First-principles data

With DFT (r2SCAN), we obtain for Ru2BaS2 (I4/mmm) a volume per atom of 19.3 Å3/atom.
Calculations on ThP2S6 (P42/m) with r2SCAN+rVV10 yield a density of 3.43 g/cm^3, a signed distance to the hull of all other phases (positive above) of -29 meV per atom and a cohesion energy of 4.53 eV per atom.
With DFT (r2SCAN), we obtain for LiC (Immm) a volume per atom of 11.7 Å3/atom. In the lab, it shows a volume of 11.99 Å³/atom (diffraction).
Calculations on Fe2GeS4 (P-42m) with DFT (r2SCAN) yield a maximum local moment m_max of 3.13 μB, a saturation magnetic polarisation Js of 0.00 T and an energy gain of the FM state over the most stable alternative spin configuration of -210.5 meV per magnetic atom. Experiment gives Fe2GeS4 (phase not stated) an ordered moment of 3.6 μB (for Fe, 4.2 K, Fe II site).
Calculations on GaNi2Mn3 (Pmmm) with DFT (r2SCAN) yield a maximum local moment m_max of 3.81 μB, a saturation magnetic polarisation Js of 1.54 T, a Fermi-level spin polarization magnitude of 11 % and an energy gain of the FM state over the most stable alternative spin configuration of -29 meV per magnetic atom.
With r2SCAN+rVV10, we obtain for Sr2GeTcO6 (Cmmm) a maximum local moment m_max of 1.43 μB, a saturation magnetic polarisation Js of 0.00 T and an energy gain of the FM state over the most stable alternative spin configuration of -627 meV per magnetic atom.
Calculations on Pr3BaO4N (Cmc21) with DFT (PBE) yield a heat of formation of -2.62 eV per atom.
Calculations on ordered Mg0.5Zn0.5S (R-3m) with r2SCAN+rVV10 yield a density of 3.81 g/cm^3, a signed distance to the hull of all other phases (positive above) of 158 meV per atom and a cohesion energy of 3.58 eV per atom.
With r2SCAN+U, we obtain for Mn2LiAsO6 (R3) a magnetic moment per atom of 0.00 μ_B/atom.
Calculations on Ga2Fe5V (I41/amd) with DFT (PBE) yield a magnetic moment per atom of 0.42 μ_B/atom.
With r2SCAN+U, we obtain for SnMn2O4 (Cmmm) a spin polarisation of the current along its most favourable direction of 0.0 %, a largest altermagnetic splitting between spin-up and spin-down bands of 0.00 eV, a mean altermagnetic spin-splitting energy ⟨ΔE⟩ of 0.000 eV and an E(lowest non-altermagnetic order) − E(lowest altermagnetic order) of -1.0 meV per magnetic atom.
With DFT (r2SCAN), we obtain for Mg3CuO4 (C2/m) a volume per atom of 9.4 Å3/atom.
With DFT (r2SCAN), we obtain for Bi2Mg2LiK (P-3m1) a magnetic moment per atom of 0.00 μ_B/atom.
With r2SCAN+U, we obtain for Co2Cs3O5Br (P3m1) a computed E_gap of 1.64 eV.
Calculations on RhPdO4 (P2/m) with DFT (r2SCAN) yield a maximum local moment m_max of 0.43 μB and a Fermi-level spin polarization magnitude of 66 %.
Calculations on Co2P2O7 (C2/m) with r2SCAN+U yield a volume per atom of 10.8 Å3/atom. As measured, it has a volume of 11.36 Å³/atom (298 K, diffraction).